Calculated properties

Q: What does PBEsol give for GaSc₂YN₄ (space group I4̄m2)?
A: The average volume per atom is 11.7 A^3/atom.

Q: What does EAM (force field) give for PdCo₂ (space group P3̄m1)?
A: The average volume per atom is 12.6 A^3/atom.

Task: estimate the optB88-vdW result for GaSnCu₆ (space group Pmm2).
Answer: average volume per atom 14.2 A^3/atom

Q: What does SevenNet-0 (machine-learned potential) give for LaScHf2O7 (space group C2) (C2 order with 100% unlike pairs)?
A: The average volume per atom is 16.2 A^3/atom.

Q: What does PET-OMat-S (machine-learned potential) give for L12-ordered PdFe₃ (pressure: 3 GPa)?
A: The average volume per atom is 12.6 A^3/atom.
As measured, PdFe3 (Pm-3m) at ambient pressure has a volume of 13.91 Å³/atom (diffraction).

Q: What does PBE give for TiSi2O6 (space group C2)?
A: The average volume per atom is 15.4 A^3/atom.

Q: What does PET-OMAD-S (machine-learned potential) give for rutile GeO2 (space group P42/mnm) (+1% biaxial strain in the (001) plane)?
A: The average volume per atom is 9.5 A^3/atom.
Experiment gives unstrained GeO2 (P42/mnm) a volume of 9.26 Å³/atom (diffraction).

Q: What does PBE give for HfPb₂GeN₄ (space group Cm) (+1% [100] uniaxial strain)?
A: The average volume per atom is 16.9 A^3/atom.

Task: estimate the CHGNet 0.3.0 (machine-learned potential) result for beta-sodium disulfide (-1% [0001] uniaxial strain).
Answer: average volume per atom 23.0 A^3/atom
As measured, unstrained NaS (R-3m) has a volume of 26.23 Å³/atom (diffraction).

Task: estimate the r2SCAN result for Li3Ag3Sn2 (space group Pmm2) (+1% biaxial strain in the (001) plane).
Answer: average volume per atom 18.2 A^3/atom

Q: What does GFN1-xTB (tight binding) give for alpha-Si3N4 (space group P31c) (-0.5% biaxial strain in the (0001) plane)?
A: The average volume per atom is 11.4 A^3/atom.
When unstrained Si3N4 (P31c) is measured, the volume is 10.49 Å³/atom (diffraction).

Q: What does SevenNet-l3i5 (machine-learned potential) give for Al₅Cu₂Rh₅Ti₂ (space group P4mm)?
A: The average volume per atom is 13.9 A^3/atom.

Q: What does PBEsol give for Ni₃PtGe₂Si₂ (space group Pm) (+1% [001] uniaxial strain)?
A: The average volume per atom is 13.4 A^3/atom.

Q: What does MACE-MPA-0+D3(BJ) (machine-learned potential) give for SnSi₇C₈ (space group P3m1) (-1% [0001] uniaxial strain)?
A: The average volume per atom is 10.9 A^3/atom.

Task: estimate the LDA result for Ti₂Pb₃C₃Sn₂ (space group R3m).
Answer: average volume per atom 19.8 A^3/atom

Task: estimate the PBE result for cubic europium titanate (+2% [110] uniaxial strain).
Answer: average volume per atom 12.2 A^3/atom
In the lab, unstrained EuTiO3 (Pm-3m) shows a volume of 11.91 Å³/atom (diffraction).

Task: estimate the LDA result for SnC₃O₈ (space group C2/m).
Answer: average volume per atom 8.7 A^3/atom

Task: estimate the PET-OMAD-S (machine-learned potential) result for BiPt₂ (space group P4/nmm) (-0.5% isotropic strain within the (100) plane).
Answer: average volume per atom 19.2 A^3/atom

Task: estimate the PBE+D3 result for GaAlN2 (space group P3m1).
Answer: average volume per atom 11.3 A^3/atom

Q: What does PBE give for LuScF₆ (space group P2/m)?
A: The average volume per atom is 13.3 A^3/atom.

Task: estimate the rigid-ion Morse (force field) result for SnTiMg₂O₆ (space group R3).
Answer: average volume per atom 11.0 A^3/atom

Task: estimate the vdW-DF-cx result for AgMg (space group Pm3̄m).
Answer: average volume per atom 18.0 A^3/atom
In experiments on it, the volume is 17.64 Å³/atom (diffraction).

Task: estimate the r²SCAN+D3(BJ) result for BeAl (space group P-6m2) (at 8 GPa).
Answer: average volume per atom 11.6 A^3/atom

Q: What does LDA give for In₂BAsSb₂ (space group P3m1)?
A: The average volume per atom is 25.8 A^3/atom.

Task: estimate the PBEsol result for Cu₂BaSe₂ (space group I4/mmm).
Answer: average volume per atom 20.6 A^3/atom
Experimentally, it has a volume of 21.52 Å³/atom (diffraction).

Task: estimate the GFN1-xTB (tight binding) result for Cu₅FBr₄ (space group I4/mmm) (pressure: 3 GPa).
Answer: average volume per atom 18.7 A^3/atom

Q: What does SevenNet-l3i5 (machine-learned potential) give for Al₄Ni₂PtCo (space group I4/mmm) (-1% isotropic strain within the (001) plane)?
A: The average volume per atom is 12.7 A^3/atom.

Task: estimate the EAM (force field) result for Al₃CuCo₂ (space group C2/m) (-3.6% isotropic strain within the (001) plane) (remark: doubtful: it relaxed to a cell whose proportions differ from the given one's by over 8%).
Answer: average volume per atom 13.3 A^3/atom

Q: What does PET-OMat-S (machine-learned potential) give for cubic barium titanate (space group Pm3̄m) (-1.6% isotropic strain within the (001) plane)?
A: The average volume per atom is 12.9 A^3/atom.
When unstrained BaTiO3 (Pm-3m) is measured, the volume is 12.87 Å³/atom (diffraction).

Q: What does SevenNet-l3i5 (machine-learned potential) give for rhombohedral bismuth?
A: The average volume per atom is 36.9 A^3/atom.
Experiment gives it a volume of 35.07 Å³/atom (78 K, diffraction).

Task: estimate the PBE result for Ta₈C₃N₅ (space group Pmmm) (Pmmm configuration, 54% heteroatomic pairs).
Answer: average volume per atom 11.0 A^3/atom

Task: estimate the rSCAN result for NbTa₂Ge₆ (space group C222).
Answer: average volume per atom 16.1 A^3/atom